{"formula": "pyrite-type zinc disulfide", "experiment": "a = 5.954 Å", "xc": "r²SCAN+D4", "lattice constant a [Å]": 5.922}
{"formula": "sulvanite VCu3S4", "sg": "No. 215", "experiment": "a = 5.398 Å (cubic)", "xc": "GGA-PBEsol", "lattice constant a [Å]": 5.322}
{"formula": "La10OSe14", "sg": "No. 142", "experiment": "a = 15.92, c = 21.065 Å (293 K, diffraction)", "xc": "LAK", "lattice constant a [Å]": 16.221, "lattice constant c [Å]": 21.530}
{"formula": "A15 IrV3", "sg": "No. 223", "experiment": "a = 4.788 Å (A15)", "xc": "GGA-PBEsol", "lattice constant a [Å]": 4.729}
{"formula": "Ba3P3O10Cl", "sg": "No. 29", "experiment": "a = 14.277, b = 5.597, c = 14.159 Å (293 K, diffraction, on the paper's own axes)", "xc": "r²SCAN+D3", "lattice constant a [Å]": 14.186, "lattice constant b [Å]": 5.574, "lattice constant c [Å]": 14.140}
{"formula": "samarium aluminate (SmAlO3)", "sg": "No. 62", "experiment": "a = 5.29, b = 7.474, c = 5.291 Å (diffraction, on the paper's own axes)", "xc": "optB88-vdW", "lattice constant a [Å]": 5.327, "lattice constant b [Å]": 7.514, "lattice constant c [Å]": 5.311}
{"formula": "C14 Mn2Ta", "experiment": "a = 4.852, c = 7.911 Å (MgZn2 type (C14))", "xc": "SCAN", "lattice constant a [Å]": 4.925, "lattice constant c [Å]": 7.923}
{"formula": "Ce6Si4S17", "sg": "No. 2", "xc": "revPBE", "lattice constant a [Å]": 9.118, "lattice constant b [Å]": 10.195, "lattice constant c [Å]": 14.587, "cell angle α [degrees]": 82.18, "cell angle β [degrees]": 86.35, "cell angle γ [degrees]": 89.06}
{"formula": "diamond cubic silicon", "sg": "No. 227", "experiment": "a = 5.43 Å (face-centred cubic)", "xc": "HSE06+D3", "lattice constant a [Å]": 5.390}
{"formula": "terbium phosphate (TbPO4)", "sg": "No. 141", "experiment": "a = 6.931, c = 6.061 Å (diffraction)", "xc": "B3LYP", "lattice constant a [Å]": 6.987, "lattice constant c [Å]": 6.090}
{"formula": "lanthanum copper oxyselenide (LaCuOSe)", "sg": "No. 129", "experiment": "a = 4.067, c = 8.797 Å (diffraction)", "xc": "r²SCANh", "lattice constant a [Å]": 4.057, "lattice constant c [Å]": 8.821}
{"formula": "ZnCs2Ge3Te8", "sg": "No. 19", "experiment": "a = 8.134, b = 13.114, c = 18.826 Å (293 K, diffraction, on the paper's own axes)", "xc": "revPBE", "remark": "it relaxed far from the starting structure", "lattice constant a [Å]": 8.481, "lattice constant b [Å]": 16.871, "lattice constant c [Å]": 18.962}
{"formula": "rhombohedral BiI3", "sg": "R-3", "experiment": "a = 7.498 Å (BiI3 type)", "xc": "r²SCAN+rVV10", "lattice constant a [Å]": 7.550, "lattice constant c [Å]": 20.871}
{"formula": "In3Ru", "sg": "No. 136", "experiment": "a = 7.003, c = 7.247 Å (diffraction)", "xc": "r²SCAN0", "lattice constant a [Å]": 6.973, "lattice constant c [Å]": 7.236}
{"formula": "cadmium stannate (Cd2SnO4)", "sg": "No. 55", "experiment": "a = 5.546, b = 9.888, c = 3.193 Å (diffraction, on the paper's own axes)", "xc": "HSE", "lattice constant a [Å]": 5.569, "lattice constant b [Å]": 9.968, "lattice constant c [Å]": 3.194}
{"formula": "NaYTe4O10", "sg": "P42/nbc", "experiment": "a = 8.934, c = 13.485 Å (298 K, diffraction)", "xc": "r²SCAN+rVV10", "lattice constant a [Å]": 8.914, "lattice constant c [Å]": 13.354}